Simulation summary

GGA-PBEsol predicts that PbCs2SeSO8 (space group No. 160) has a formation energy from the elements of -1.51 eV per atom.
HSE predicts that Cd3PClI2 (space group No. 6) has a ⟨d⟩ from the P site to its 4 NNs of 2.492 Å.
r2SCAN+SOC predicts that iron(III) phosphide (space group No. 63) has an electronic DOS in a window of about ±0.2 eV centered on the Fermi energy of 0.577 states/eV per atom and a mean magnitude of the group velocity on the Fermi surface of 3.565 10⁵ m/s.
SevenNet-l3i5 (machine-learned potential) predicts that AgV3 (space group No. 65) has a cell volume per atom of 14.9 Å3/atom.
Measurements on unstrained LaGaO3 (orthorhombic perovskite, Pnma) find a band gap of 4.4 eV. LDA predicts that orthorhombic perovskite lanthanum gallium oxide (under biaxial strain of +1.5% in the (001) plane) has a computed min. direct gap of 3.552 eV.
GGA-PBEsol predicts that AuTi2H2 (space group No. 139) has a cell volume per atom of 10.7 Å3/atom.
GGA-PBEsol predicts that HgZn3Ba4As4 (space group No. 1) (using the Ca4Zn3HgAs4 cell parameters) has a computed VBM–CBM gap of 0.27 eV.
r²SCAN predicts that AlZnAuTi (space group No. 47) has an electronic DOS in a window of about ±0.2 eV centered on the Fermi energy of 0.512 states/eV per atom and a mean magnitude of the group velocity on the Fermi surface of 4.788 10⁵ m/s.
optB86b-vdW gives Nb3VSn2 (space group Amm2) (on the lattice of HfNb3Sn2) an electronic DOS in a window of about ±0.2 eV centered on the Fermi energy of 0.570 states/eV per atom.
MACE-MPA-0 (machine-learned potential) gives K3BAsP (space group Cc) a cell volume per atom of 30.1 Å3/atom.
PBEsol+DMFT predicts that ZnMnO3 (space group R-3) has a computed VBM–CBM gap of 2.40 eV.
Experiment gives PtMn3 (Pm-3m) an ordered moment of 3 μB (for Mn, 77 K, neutron powder diffraction). r2SCAN+SOC gives Cu3Au-type PtMn3 an electronic DOS in a window of about ±0.2 eV centered on the Fermi energy of 0.691 states/eV per atom, a largest local magnetic moment (spin contribution) of 3.940 μ_B and a maximum absolute m_orb over all atomic sites of 0.058 μ_B.
r²SCAN gives MgZnGa (space group P63/mmc) a c-axis resistivity–mean free path product of 6.609 10⁻¹⁶ Ω m².
HSE12s gives VTaGe (space group No. 129) an electronic DOS in a window of about ±0.2 eV centered on the Fermi energy of 0.429 states/eV per atom.
r²SCAN gives SnInAu (space group No. 31) a formation energy from the elements of -0.14 eV per atom.
r²SCAN predicts that SnAg (space group No. 11) has a ρ_calc of 8.565 g/cm3, an avg. NN distance r_NN of 2.916 Å, a unit-cell parameter a of 4.761 Å, a lattice constant b of 3.303 Å, a lattice constant c of 5.944 Å and a ∠(a, c) of the conventional cell of 110.0 degrees.
r²SCAN predicts that Al2BSb3 (space group No. 119) has a cell volume per atom of 25.6 Å3/atom.
SevenNet-0 (machine-learned potential) predicts that CdBaOSe (space group No. 186) (under biaxial strain of +1.5% in the (0001) plane) has a cell volume per atom of 26.9 Å3/atom.
HSE predicts that MgB2GeO6 (space group R-3) (+3% biaxial strain in the (11-20) plane) has a computed min. direct gap of 6.249 eV.
PET-OMat-S (machine-learned potential) gives IrCoRuW (space group No. 47) a lowest q = 0 optical phonon frequency ν_opt (minus sign if imaginary) of 90.92 cm^-1.
GGA-PBEsol predicts that Zn3Ca2STe4 (space group No. 160) has a cell volume per atom of 30.8 Å3/atom.
r²SCAN predicts that SnAgCa2 (space group No. 123) has a formation energy from the elements of -0.51 eV per atom.
HSE gives CoTiGe (space group No. 194) an incompressibility of 188 GPa.
GGA-PBEsol gives NiCdOS (space group No. 129) a lowest q = 0 optical phonon frequency ν_opt (minus sign if imaginary) of 30.35 cm^-1.
When In3Ni2 (P-3m1) is measured, the volume is 17.65 Å³/atom (diffraction). r²SCAN predicts that In3Ni2 (space group No. 164) has a cell volume per atom of 17.6 Å3/atom.
PET-OMAD-S (machine-learned potential) gives BAl2P2As (space group No. 119) an incompressibility of 96 GPa.
HSE gives PtSrO3 (space group No. 74) (under biaxial strain of +1% in the (100) plane) a lowest q = 0 optical phonon frequency ν_opt (minus sign if imaginary) of 112.9 cm^-1.
optPBE-vdW predicts that Ga2SeTe2 (space group R-3m) has a formation energy from the elements of -0.22 eV per atom.
GGA-PBEsol predicts that Cd2Mg2S3Te (space group R3m) has a lowest q = 0 optical phonon frequency ν_opt (minus sign if imaginary) of 25.40 cm^-1, a κ_l,avg (300 K) of 4.068 W/mK, a lattice thermal conductivity κ_⊥ (normal to c) at room temperature of 5.292 W/mK and an average lattice thermal conductivity of the isotopically pure crystal at room temperature of 4.170 W/mK.
HSE predicts that K2S2O5 (space group No. 11) ((001)-plane biaxial strain: -2.25%, cell clamped out of plane) (remark: without LO-TO splitting) has a highest optical phonon frequency at Γ of 1226 cm^-1.
rSCAN gives SrFeCoSi2 (space group I-4m2) (remark: doubtful: it includes the strain energy of another functional's geometry) a formation energy from the elements of -0.35 eV per atom.
MACE-MPA-0 (machine-learned potential) predicts that Al5Nb3 (space group No. 42) has a cell volume per atom of 16.8 Å3/atom.